BaAg2GeS4 [I-42m], start: HSE06 / G0W0@HSE06 / lowest direct QP gap from one-shot GW starting from HSE06 2.67 eV / G0W0 offset of the lowest direct gap above the band gap (HSE06 starting point) 0.66 eV
cubic BaF2 [Fm-3m], start: HSE06 / G0W0@HSE06 / lowest direct QP gap from one-shot GW starting from HSE06 11.16 eV / G0W0 offset of the lowest direct gap above the band gap (HSE06 starting point) 0.12 eV [measured: smallest direct gap 11.0 eV (far-UV reflectance)]